Computed values

ZrTi2Fe2Cu (space group I4mm)
functional: EAM (force field)
atomic volume: 14.7 Å³ per atom

ZrSn2S2Se4 (space group Cm)
functional: rVV10
atomic volume: 26.0 Å³ per atom

barite (BaSO4)
functional: SevenNet-0+D3(BJ) (machine-learned potential)
atomic volume: 14.7 Å³ per atom
experiment: volume = 14.46 Å³/atom (diffraction)

AuTlS2 (space group P4/mbm)
functional: MACE-MPA-0 (machine-learned potential)
atomic volume: 27.2 Å³ per atom

MoW3Cr9 (space group R3m)
functional: r2SCAN+rVV10
atomic volume: 12.8 Å³ per atom

EuOF (space group R-3m)
functional: PET-OMat-S (machine-learned potential)
atomic volume: 14.7 Å³ per atom

PbSb2O6-type CaSb2O6 (space group P-31m)
functional: AM05
atomic volume: 13.5 Å³ per atom
experiment: volume = 13.27 Å³/atom (294 K, diffraction)

Pb4CdS5 (space group I4/m)
functional: r2SCAN+rVV10
atomic volume: 25.0 Å³ per atom

CsRbAuCl (space group R3m)
functional: r²SCAN
atomic volume: 42.1 Å³ per atom

Rh4InSn6 (space group I-42m)
functional: r²SCAN
atomic volume: 21.1 Å³ per atom

Sb2SeTe2 (space group P-1)
functional: rVV10
atomic volume: 32.2 Å³ per atom
experiment: Sb2SeTe2 (R-3m): volume = 30.32 Å³/atom (302 K, diffraction)

Hf2ZrO (space group C2)
functional: SG4
atomic volume: 17.0 Å³ per atom

LaPSe (space group Pnma)
functional: HSE
atomic volume: 24.7 Å³ per atom

CaPdSeO6 (space group P312)
functional: r2SCAN+D3(BJ)-ATM
atomic volume: 12.0 Å³ per atom

Mg2HgSe3 (space group Cc)
functional: GGA-PBEsol
atomic volume: 27.0 Å³ per atom

Rh6SnPb (space group Cmmm)
functional: SOGGA
atomic volume: 15.0 Å³ per atom

SrNi2Si2N (space group I4/mmm)
functional: GGA-PBEsol
atomic volume: 14.2 Å³ per atom

NpRh3 (space group R-3m)
functional: HSE
remark: doubtful
atomic volume: 16.3 Å³ per atom
experiment: NpRh3 (Pm-3m): volume = 16.41 Å³/atom (diffraction)

Ba4SrCaO6 (space group C2/m)
functional: r²SCAN
atomic volume: 19.3 Å³ per atom

CsK2Br3 (space group I4/mmm)
functional: r2SCAN+D4
atomic volume: 40.6 Å³ per atom

Ir2AuZn3 (space group P2/m)
functional: HSE
atomic volume: 14.2 Å³ per atom

Ta4V4Pd (space group Cm)
functional: HSE
atomic volume: 15.5 Å³ per atom

CaZnSn (space group P63mc)
functional: GGA-PBEsol
atomic volume: 22.8 Å³ per atom
experiment: volume = 23.86 Å³/atom (diffraction)

Sr3Ga4 (space group Immm)
functional: MACE-MPA-0 (machine-learned potential)
atomic volume: 29.3 Å³ per atom